Simulation summary

Within LDA, RuTaN₂ in P6̄ (remark: doubtful: it includes the strain energy of another functional's geometry) is found to have a ΔEf of -0.89 eV per atom.

Within PET-OMat-S+D3(BJ) (machine-learned potential), Tl₈C₄Te₂SeS in R3m (under biaxial strain of -2% in the (112̄0) plane) is found to have a strain-induced change in total energy of 6.017 meV/atom and a direction-averaged in-plane stress σip (positive for tension) of -1.778 GPa.

Sr2HfSnO6 in P4/mmm was studied in SevenNet-l3i5 (machine-learned potential), where its volume equals 14.0 A^3/atom.

Within GGA-PBEsol, an atomically thin sheet of TiBr₂ (uniaxial strain of +2.4% parallel to the shortest primitive vector) is found to have an ionization energy of 4.28 eV.

Zn₂MgO₃ in P3m1 was studied in GGA-PBEsol (remark: doubtful), where its ⟨ε∞⟩ equals 4.298 and its n_avg (long-wavelength limit, mean over directions) equals 2.073.

LaIrGe in I41md was studied in GGA-PBEsol, where its bulk elastic modulus equals 117 GPa.

Within LAK, NbAlO₄ in I4₁/a (remark: doubtful: it includes the strain energy of another functional's geometry) is found to have a ΔEf of -3.01 eV per atom.

Within GGA-PBEsol, Al₃GaSc₂N₆ in Cm (+0.5% strain applied along the [100] axis) is found to have a volume of 9.6 A^3/atom.

VSeS in P6̄m2 (lattice fixed to that of MoSeS) was studied in PBE+D3(BJ), where its electronic DOS in a window of about ±0.4 eV centered on the Fermi energy equals 0.478 states/eV per atom, its spin polarization near EF equals -11.46 % and its highest spin magnetic moment among all atomic sites equals 0.802 Bohr magnetons.

Within GGA-PBE, TaNb₂VO₈ in P2/m (-2% strain applied along the [100] axis) (remark: doubtful) is found to have an electronic DOS in a window of about ±0.4 eV centered on the Fermi energy of 0.583 states/eV per atom, a highest spin magnetic moment among all atomic sites of 0.149 Bohr magnetons and a strain-induced change in total energy of 1.974 meV/atom.

ScMg2Se3F in P-6m2 (-1.5% biaxial strain in the (0001) plane) was studied in GGA-PBEsol, where its out-of-plane strain normal to (0001) equals 0.905 %.

Within GGA-PBE, ZnPbSe₂ in I4/mcm (lattice fixed to that of PbZnTe₂) is found to have a calculated energy gap of 0.00 eV.

VO₂ in Pmc2₁ (under biaxial strain of +4.5% in the (001) plane) was studied in LDA (remark: not the ground state), where its electronic DOS in a window of about ±0.4 eV centered on the Fermi energy equals 0.834 states/eV per atom and its highest spin magnetic moment among all atomic sites equals 0.834 Bohr magnetons.

An atomically thin sheet of SnTiSe₄ was studied in GGA-PBEsol, where its lattice constant a equals 3.583 Å, its b lattice parameter equals 6.513 Å, its mean distance to the closest neighbouring atom equals 2.583 Å and its thickness excluding van der Waals radii equals 3.149 Å.

Within PET-OMAD-S (machine-learned potential), a sheet of BiSb3Se2Te4 is found to have a ΔEf of -0.19 eV per atom.

Within r²SCAN, SiO₂ in Cmcm (under biaxial strain of -0.5% in the (100) plane) is found to have a calculated minimum direct band gap of 6.198 eV. In the lab, unstrained SiO2 (P42/mnm) shows an optical gap of 8.75 eV (single crystal, 290 K, optical absorption threshold).

Within PBE+D3(BJ), Sn3SSe5 in P3m1 is found to have a volume of 25.1 A^3/atom.

Within PET-OMAD-S (machine-learned potential), Ba3Zr2O7 in I4/mmm (+3% shear strain between [110] and [001]) is found to have a strain-induced change in total energy of 2.442 meV/atom and a shear stress σs of 1.639 GPa.

Within GGA-PBEsol, Sn₂AuCu₂Ag in I4mm (3 GPa) is found to have a lattice constant a of 4.061 Å, a c lattice constant of 12.58 Å, a density ρ of 10.72 g/cm^3, a mean distance to the closest neighbouring atom of 2.650 Å, a smallest first-neighbour distance of copper of 2.610 Å and a distance from Cu to its farthest first-shell neighbor of 2.872 Å.

Within HSE, Al2B3N5 in Cm (-3% biaxial strain in the (001) plane) is found to have a calculated energy gap of 3.75 eV.

Within PBE+D3(BJ), ordered GaSe₀.₅S₀.₅ in R3m is found to have a volume of 23.2 A^3/atom.

Within HSE, rock-salt CdTe in Fm-3m (on the lattice of HgTe) is found to have a calculated energy gap of 0.00 eV. In experiments on unstrained CdTe (F-43m), the band gap is 1.45 eV (298 K).

ordered Sn₀.₅Ge₀.₅O in P4/nmm was studied in LDA (remark: without LO-TO splitting), where its maximum zone-center phonon frequency (no LO-TO splitting) equals 549 1/cm.

PbSi₄C₂Ge₃ in R3m was studied in vdW-DF (remark: doubtful: it includes the strain energy of another functional's geometry), where its ΔEf equals 0.40 eV per atom.

ordered Si₀.₅Ge₀.₅ in P3̄m1 (-4.5% strain applied along the [0001] axis) was studied in PET-OMat-S (machine-learned potential), where its strain-induced change in total energy equals 22.49 meV/atom and its applied uniaxial stress (σ > 0 for tension) equals -7.266 GPa.

Within GFN1-xTB (tight binding), ordered Ga₀.₈Al₀.₂N in I4̄m2 (under biaxial strain of -1.5% in the (100) plane) is found to have a strain-induced change in total energy of 3.653 meV/atom and a direction-averaged in-plane stress σip (positive for tension) of -3.107 GPa.

SrCaZrTiO6 in I-4 (+2% uniaxial strain along [100]) was studied in GGA-PBEsol, where its calculated energy gap equals 2.84 eV.

ordered SnS₀.₇₅Se₀.₂₅ in C2/m was studied in r²SCAN, where its mean distance d_avg of the 6 nearest atoms from the Sn site equals 2.932 Å.

Within PET-OMat-S (machine-learned potential), a sheet of WSSe (+2% biaxial strain in its plane) (remark: without LO-TO splitting) is found to have a maximum zone-center phonon frequency (no LO-TO splitting) of 404 1/cm.

W2Pt in Fm-3m was studied in GGA-PBEsol, where its electronic DOS in a window of about ±0.2 eV centered on the Fermi energy equals 1.147 states/eV per atom and its Fermi velocity averaged over the Fermi surface equals 4.536 10⁵ m/s.

Ge₂SbAlTe₅ in P3m1 (under biaxial strain of +1% in the (0001) plane) was studied in LDA, where its calculated energy gap equals 0.00 eV.

NbHf₂TiSi₄ in Pmmm was studied in GGA-PBEsol, where its ΔEf equals -0.51 eV per atom.